Calculated properties

compound  space group  case  theory  result  experimental value
vanadium(II) oxide  Cmc2_1  -  r2SCAN+U+rVV10  V/N 10.0 Å³/atom  VO (Fm-3m): volume 8.57 Å³/atom (diffraction)
MgCr(BO3)2  R-3  -  DFT-PBE  total magnetic moment per atom 0.20 μ_B/atom  -
double perovskite Cs2NaScBr6  Fm-3m  -  DFT-r2SCAN  ρ_calc 3.95 g cm⁻³; formation energy ΔEcp relative to the most competing phases -12 meV per atom; energy of cohesion 3.48 eV atom⁻¹  -
EuIn2O4  Fd-3m  -  r2SCAN+rVV10  ρ_calc 7.10 g cm⁻³; energy of cohesion 4.99 eV atom⁻¹  -
cadmium metaborate  P2_1/c  -  DFT-HSE06  calculated band gap Eg 5.10 eV  -
OsTeSe  Pmn2_1  -  r2SCAN+rVV10  total magnetic moment per atom 0.00 μ_B/atom  -
RbNb(AsO4)2  C2/m  -  DFT-r2SCAN  heat of formation -1.93 eV atom⁻¹  -
CuBr  Pm-3m  -  r2SCAN+D4  ρ_calc 6.34 g cm⁻³; formation energy ΔEcp relative to the most competing phases 543 meV per atom  CuBr (zincblende, F-43m): density 5.17 g/cm³
Ba2IrH5  Cc  gap: HSE06, wavelength: 589, thickness: 500  an independent-particle absorption spectrum (r2SCAN, shifted to HSE06's gap)  calculated offset of the absorption edge above Eg 0.10 eV; polarization anisotropy of the absorption onset 0.03 eV; absorption coefficient at 589 nm 13.59 per μm; theoretical maximum solar cell efficiency for a film 500 nm thick 29.2 %; index of refraction at 589 nm 2.08; birefringence (λ = 589 nm) 0.245  -
GeS2  P42/nmc  -  DFT-r2SCAN  ion-clamped dielectric constant (r²SCAN) 5.63  -
rock-salt cobalt monoxide  -  -  DFT (HSE06)  Eg (HSE06 starting point for G₀W₀) 3.49 eV  -
SrMgAu  Pnma  -  DFT-PBE  total magnetic moment per atom 0.00 μ_B/atom  -
SrLaFeTcO6  P2_1  -  DFT-r2SCAN  ρ_calc 6.42 g cm⁻³; energy of cohesion 5.97 eV atom⁻¹  -
Na2PtH6  P-31m  -  DFT-HSE06  calculated band gap Eg 3.70 eV  -
CoNi3Pt4  R-3m  -  DFT-r2SCAN  ρ_calc 15.71 g cm⁻³; formation energy ΔEcp relative to the most competing phases 33 meV per atom; energy of cohesion 5.28 eV atom⁻¹; DOS(EF) 0.57 per eV per atom  -
hambergite (Be2(BO3)(OH))  -  -  r2SCAN+rVV10  ρ_calc 2.41 g cm⁻³; formation energy ΔEcp relative to the most competing phases -9 meV per atom; energy of cohesion 6.04 eV atom⁻¹  density 2.3 g/cm³ (hambergite)
CsCl-type TiBe  -  -  DFT-PBE  total magnetic moment per atom 0.00 μ_B/atom  -
LiNi2FeO4  I4/mmm  -  r2SCAN+rVV10  heat of formation -1.58 eV atom⁻¹  -
Mg4H(BH4)7  Cm  -  DFT-r2SCAN  heat of formation -0.25 eV atom⁻¹  -
BaCu2ZrSe4  Pma2  -  HSEsol  heat of formation -1.24 eV atom⁻¹  -
KSi3AsSe5  Cm  -  DFT-HSE06  calculated band gap Eg 2.33 eV  -
Tl2TeBr6  I4/m  -  r2SCAN+rVV10  ρ_calc 5.79 g cm⁻³; formation energy ΔEcp relative to the most competing phases -37 meV per atom; energy of cohesion 2.47 eV atom⁻¹  -
RbAgTiF7  P2_1  -  a learned potential, which relaxed it where DFT didn't  volume after relaxation with a machine-learning potential only 15.07 Å³/atom; ΔEf (MLIP-only relaxation) -2.736 eV atom⁻¹; energy above hull after MLIP-only relaxation 25 meV per atom  -
LiCo3Ge2O8  C2/m  -  r2SCAN+U  max. atomic moment 3.00 μ_B; spontaneous magnetization 0.00 T; lowest energy among non-FM spin configurations, referenced to FM -11.1 meV per magnetic atom  -
iron(I) chloride  F-43m  double counting: following, kelvin: 600  PBEsol+DMFT at 600 K, paramagnetic  paramagnetic bandgap Eg calculated with DMFT 1.9 eV; maximum persistent local magnetic moment along one axis in the paramagnetic state (DMFT) 2.9 μ_B; largest equal-time local moment ⟨m_z²⟩^(1/2) from dynamical mean-field theory (DMFT) 2.93 μ_B  -
Lu3S3I2Br  Pmmn  -  DFT-PBE  total magnetic moment per atom 0.00 μ_B/atom  -
CsTlHfO3  I4mm  -  DFT-r2SCAN  total magnetic moment per atom 0.00 μ_B/atom  -
ScTiCo2  Fm-3m  -  DFT-r2SCAN  heat of formation -0.34 eV atom⁻¹  -
Ag3Al2Te4I  Cm  -  r2SCANh  total magnetic moment per atom 0.00 μ_B/atom  -
CsPtTl  Pnma  -  DFT-PBE  heat of formation -0.08 eV atom⁻¹  -
NbNi5I2  I4/mmm  -  r2SCAN+rVV10  V/N 17.3 Å³/atom  -
Mn3O5  C2/c  -  r2SCAN+U  max. atomic moment 3.34 μ_B; spontaneous magnetization 1.57 T; magnitude of the spin polarisation of the Fermi-level density of states 100 %; lowest energy among non-FM spin configurations, referenced to FM 10.3 meV per magnetic atom  -